CaPtIn (Pnma): calculated and measured properties

Volume
- calculated, DFT (PBE): 22.95 Å³/atom
- calculated, r2SCAN meta-GGA: 22.38 Å³/atom
- calculated, r2SCAN+rVV10: 22.06 Å³/atom
- measured: 22.16 Å³/atom (diffraction)